First-principles data

r2SCAN meta-GGA gives the (100) surface plane of La1 O3 Yb1 (Pnma, #62) (film thickness 9.0 Å) (remark: 4f levels left out) an E_vac − E_CBM of 1.95 eV.
Measurements on Ge1 S1 (Pnma) find an electron affinity of 4.11 eV (photoemission ionisation energy minus band gap). rVV10 predicts that a nanosheet of Ge1 S1 (P6_3mc, #186) (2 monolayers) (remark: doubtful) has an E_vac − E_CBM of 5.24 eV.
TPSS predicts that a nanosheet of Ca1 O3 Sn2 (Pnma, #62) (1-layer slab) has an E_vac − E_CBM of 2.65 eV.
PBEsol+D3 predicts that the (11-20) surface plane of ordered Rb2S0.5Se0.5 (R-3m, #166) (film thickness 5.5 Å) has an E_vac − E_CBM of 1.59 eV.
HSE06 hybrid DFT gives the (100) surface plane of Ge1 S2 (Fdd2, #43) (film thickness 6.4 Å) an E_vac − E_CBM of 3.86 eV.
HSE06 hybrid DFT gives the (010) surface plane of Cd3 S2 Te1 (Imm2, #44) (film thickness 6.4 Å) an E_vac − E_CBM of 3.66 eV.
r2SCAN meta-GGA predicts that the (100) surface of Rb4OBr2 (I4/mmm) (8.1 Å film) has an E_vac − E_CBM of 1.37 eV.
rev-vdW-DF2 gives a nanosheet of Ge2 I6 Sr1 (C2/m, #12) (1-layer slab) an E_vac − E_CBM of 3.93 eV.
r2SCAN meta-GGA gives the (001) surface plane of In2 O5 V1 (Cmcm, #63) (film thickness 10.3 Å) an E_vac − E_CBM of 4.51 eV.
DFT (PBEsol) gives the (100) surface plane of Cd1 Hg2 S1 Se2 (Cmc2_1, #36) (film thickness 6.4 Å) an E_vac − E_CBM of 4.35 eV.
r2SCAN meta-GGA gives the (010) surface plane of Cu2 Ge1 S2 Se1 (Imm2, #44) (film thickness 16.8 Å) an E_vac − E_CBM of 4.59 eV.
r2SCAN meta-GGA gives the (010) surface plane of Cd5 S2 Se1 Te2 (Cm, #8) (film thickness 6.5 Å) an E_vac − E_CBM of 3.83 eV.
HISS+SOC predicts that the (100) surface of Cs2SnCl3Br (I4mm) (11.0 Å film) has an E_vac − E_CBM of 2.11 eV.
SCAN+rVV10 gives the (010) surface plane of ordered Sc0.8Ga0.2N (Immm, #71) (film thickness 4.5 Å) an E_vac − E_CBM of 2.54 eV.
Experimentally, Lu2 O3 (Ia-3) has an electron affinity of 2 eV. r2SCAN meta-GGA gives the (0001) surface plane of Lu2 O3 (R-3c, #167) (film thickness 7.4 Å) an E_vac − E_CBM of 1.18 eV.
DFT (PBEsol) predicts that a (001) thin film of TlCO2H (roughly 9 Å in thickness, outermost O sites occupied by Se) has an E_vac − E_CBM of 3.69 eV.
mBEEF gives the (100) surface plane of At1 Ba1 H1 (P4/nmm, #129) (film thickness 9.4 Å) an E_vac − E_CBM of 1.57 eV.
DFT (PBEsol) gives the (001) surface plane of Cl1 O3 Pb1 V1 (Pnma, #62) (film thickness 3.6 Å) an E_vac − E_CBM of 4.88 eV.
r²SCAN+D3(BJ) gives a nanosheet of P2 S3 (Pmn2_1, #31) (4 monolayers) an E_vac − E_CBM of 3.69 eV.
HSE06 hybrid DFT predicts that the (010) surface plane of cotunnite-type MnF2 (Pnma, #62) (film thickness 10.5 Å) (remark: not the ground state) has an E_vac − E_CBM of 3.21 eV.
HISS predicts that the (001) surface of Sn3Se4 (C2/m) (12.4 Å film) has an E_vac − E_CBM of 5.04 eV.
r²SCAN+D3(BJ)-ATM predicts that the (11-20) surface of BaOsF6 (R-3) (11.2 Å film) has an E_vac − E_CBM of 5.21 eV.
PBEsol+D3 predicts that the (110) surface plane of Au1 La3 S6 (P-1, #2) (film thickness 14.2 Å) (remark: doubtful: the cells may differ in a second way, such as a distortion that only some of them made, so their differences needn't come from the stated change) has an E_vac − E_CBM of 4.76 eV.
r²SCAN+rVV10 gives the (001) surface plane of Rh1 S1 Sb1 (P2_13, #198) (film thickness 12.0 Å) an E_vac − E_CBM of 4.65 eV.
DFT (PBEsol) gives a (010) thin film of Cd1 F4 Ni1 (thickness ≈ 10 Å, indexed as {110} in the underlying tetragonal cell, Cl substituted for the outermost F) an E_vac − E_CBM of 5.62 eV.
r2SCAN meta-GGA predicts that the (110) surface plane of Al2 S1 Si1 (I-42d, #122) (film thickness 7.8 Å) has an E_vac − E_CBM of 4.25 eV.
DFT-LDA predicts that the (11-20) surface plane of As1 I1 Sr2 (R-3m, #166) (film thickness 18.2 Å) has an E_vac − E_CBM of 2.75 eV.
r²SCAN+D3(BJ) predicts that a nanosheet of B1 Bi1 Ca1 S4 (C2/m, #12) (1-layer slab) has an E_vac − E_CBM of 3.73 eV.
HSEsol gives the (11-20) surface of Cd3Zn2S2Se3 (R3m) (8.2 Å film) an E_vac − E_CBM of 3.93 eV.
mBEEF gives the (010) surface plane of Ge1 Si5 (P2_1/m, #11) (7.7 Å slab, dangling bonds saturated with H) an E_vac − E_CBM of 3.54 eV.
DFT-LDA gives the (11-20) surface plane of Ca1 O1 S1 Zn1 (P6_3mc, #186) (film thickness 5.6 Å) an E_vac − E_CBM of 2.84 eV.
HSE06+D3 predicts that a nanosheet of Bi2 O1 S2 (C2/m, #12) (2 monolayers) has an E_vac − E_CBM of 3.26 eV.